Computed values

Within HSE12, orthorhombic Co4PtNi (space group No. 25) (remark: doubtful: the cell isn't fully relaxed) is found to have a magnetization M of 1.62 μ_B/atom. Within DFT (PBEsol), Fe5Al2 (space group R-3m) is found to have a length of lattice vector a of 4.018 Å, a unit-cell parameter c of 17.38 Å, a ρ_calc of 6.829 g/cm³ and a mean nearest-neighbour (NN) spacing of 2.407 Å. Within DFT (PBEsol), HfZrO4 (space group I41/a) (+0.5% biaxial strain in the (001) plane) (remark: without LO-TO splitting) is found to have a highest optical phonon frequency at Γ of 691 cm-1. monoclinic In3Ga4P6As (space group No. 8) ((100) biaxial strain, ε = -0.75%) was studied in HSE06 hybrid DFT, where its theoretical E_g^dir equals 1.838 eV. A15 Fe (space group Pm-3n) was studied in r2SCAN meta-GGA, where its average volume per atom equals 12.0 Å³/atom. Experiment gives Fe (Im-3m) a volume of 11.78 Å³/atom (298 K, diffraction). Within M06-HF, orthorhombic PdSiS (space group No. 29) is found to have a theoretical energy band gap of 5.04 eV. Within HSE06 hybrid DFT, trigonal Pd3In2 (space group No. 164) is found to have a near-Fermi-level density of states (DOS, window half-width ≈ 0.2 eV) of 0.345 states/eV per atom. cubic vanadium disulfide (space group No. 205) (up-up-down-down antiferromagnetic order) was studied in sX-LDA, where its theoretical E_g^dir equals 2.378 eV, its largest single-site spin moment (m_max) equals 2.633 μB and its relative energy (FM start = 0) equals 93.19 meV per V atom. MgLi2SnS4 (space group P-42m) was studied in evGW@r²SCAN, where its theoretical E_g^dir equals 4.277 eV. tetragonal Hf2VIn (space group No. 123) ((001) biaxial strain, ε = -0.5%) was studied in DFT (PBEsol), where its near-Fermi-level density of states (DOS, window half-width ≈ 0.2 eV) equals 1.051 states/eV per atom, its average Fermi velocity equals 2.876 10⁵ m/s, its energy relative to the unstrained structure equals 0.339 meV per atom and its average of the two in-plane principal stresses (tension taken as positive) equals -0.547 GPa. hexagonal Bi2Si3O9 (space group No. 176) (+2.4% uniaxial deformation along [1-100]) was studied in PET-OMAD-S (machine-learned potential), where its average volume per atom equals 13.9 Å³/atom. trigonal SrSiVSbO8 (space group No. 143) was studied in mBEEF, where its theoretical energy band gap equals 3.46 eV. Within r2SCAN meta-GGA, A15 Nb3Pt is found to have an E_form of -0.47 eV per atom. Mo4Cr (space group I4/m) was studied in r2SCAN meta-GGA, where its length of lattice vector a equals 6.929 Å, its unit-cell parameter c equals 3.101 Å, its ρ_calc equals 9.721 g/cm³ and its mean nearest-neighbour (NN) spacing equals 2.661 Å. hexagonal CsRbNiC2 (space group No. 187) was studied in HISS+SOC, where its bulk elastic modulus equals 32 GPa. Within HSE06 hybrid DFT, rhombohedral ZnPbO3 (space group No. 155) is found to have an E_form of -1.01 eV per atom.